{"compound": "FePt3", "space_group": "No. 123", "system": "pressurized to 4.5 GPa", "method": "PBEsol", "DOS near EF (about ±0.4 eV) [states/eV per atom]": 0.889, "maximum local spin moment [Bohr magnetons]": 3.279, "experiment": "FePt3 (Cu3Au type, Pm-3m) at ambient pressure: ordered moment = 3.3 μB (for Fe, 0 K, saturation moment)"}
{"compound": "Zr3Ta3Al2C4", "space_group": "P3m1", "system": "on the lattice of Ti3Ta3Al2C4", "method": "r2SCAN+rVV10+SOC", "DOS near EF (about ±0.4 eV) [states/eV per atom]": 0.307}
{"compound": "delta-molybdenum mononitride", "space_group": "No. 186", "system": "uniaxially strained by +2% along [0001]", "method": "PW91", "DOS near EF (about ±0.4 eV) [states/eV per atom]": 0.434}
{"compound": "Pt3In7", "space_group": "No. 229", "method": "r2SCAN", "remark": "doubtful", "DOS near EF (about ±0.4 eV) [states/eV per atom]": 0.263}
{"compound": "CaCo6Ge3Si3", "space_group": "No. 187", "system": "pressurized to 3 GPa", "method": "PBE", "DOS near EF (about ±0.4 eV) [states/eV per atom]": 0.609}
{"compound": "TiRuPt2Si8", "space_group": "No. 10", "system": "pressurized to 4 GPa", "method": "AM05", "DOS near EF (about ±0.4 eV) [states/eV per atom]": 0.383}
{"compound": "HfMn6Sn6", "space_group": "No. 191", "method": "r2SCAN", "remark": "doubtful: the average over energy may be far from the value at the Fermi level itself, and can even change the other way", "DOS near EF (about ±0.4 eV) [states/eV per atom]": 0.488, "spin polarization near the Fermi level [%]": -0.39}
{"compound": "Mg3Cu2O4Cl2", "space_group": "No. 139", "system": "pressurized to 6 GPa", "method": "r2SCAN", "DOS near EF (about ±0.4 eV) [states/eV per atom]": 0.140}
{"compound": "Nb5Mn5Si6", "space_group": "No. 157", "system": "pressurized to 6 GPa", "method": "PBE", "DOS near EF (about ±0.4 eV) [states/eV per atom]": 0.793, "spin polarization near the Fermi level [%]": -5.60, "maximum local spin moment [Bohr magnetons]": 2.418}
{"compound": "CSi11", "space_group": "No. 156", "method": "LDA", "DOS near EF (about ±0.4 eV) [states/eV per atom]": 0.080}
{"compound": "Co2SiO4 (cobalt orthosilicate)", "space_group": "No. 227", "system": "+1.5% (001) biaxial strain", "method": "PBE", "remark": "doubtful: the average over energy may be far from the value at the Fermi level itself, and can even change the other way", "DOS near EF (about ±0.4 eV) [states/eV per atom]": 0.587}
{"compound": "Ta2NbAl9", "space_group": "No. 69", "method": "PBEsol", "DOS near EF (about ±0.4 eV) [states/eV per atom]": 0.182}
{"compound": "TaNbW2O8", "space_group": "No. 35", "system": "-1% (010) biaxial strain", "method": "PBEsol", "DOS near EF (about ±0.4 eV) [states/eV per atom]": 0.365, "E_strained − E_unstrained [meV per atom]": 4.971, "mean biaxial stress (tension positive) [GPa]": -6.886}
{"compound": "spinel nickel chromite", "space_group": "No. 227", "method": "r2SCAN", "DOS near EF (about ±0.4 eV) [states/eV per atom]": 0.467, "spin polarization near the Fermi level [%]": 100, "maximum local spin moment [Bohr magnetons]": 2.813, "experiment": "NiCr2O4 (Fddd): ordered moment = 1.83 μB (for Ni, 2 K, neutron powder diffraction)"}
{"compound": "C14 Laves phase NbFe2", "system": "-3% (0001) biaxial strain", "method": "PBEsol", "remark": "doubtful", "DOS near EF (about ±0.4 eV) [states/eV per atom]": 1.238, "spin polarization near the Fermi level [%]": 6.57, "maximum local spin moment [Bohr magnetons]": 0.758, "E_strained − E_unstrained [meV per atom]": 39.10, "mean biaxial stress (tension positive) [GPa]": -17.16}
{"compound": "W2Nb2Se7Te", "space_group": "No. 6", "system": "-3% (001) biaxial strain", "method": "PBE+D3(BJ)", "DOS near EF (about ±0.4 eV) [states/eV per atom]": 0.513, "E_strained − E_unstrained [meV per atom]": 23.70, "mean biaxial stress (tension positive) [GPa]": -6.009}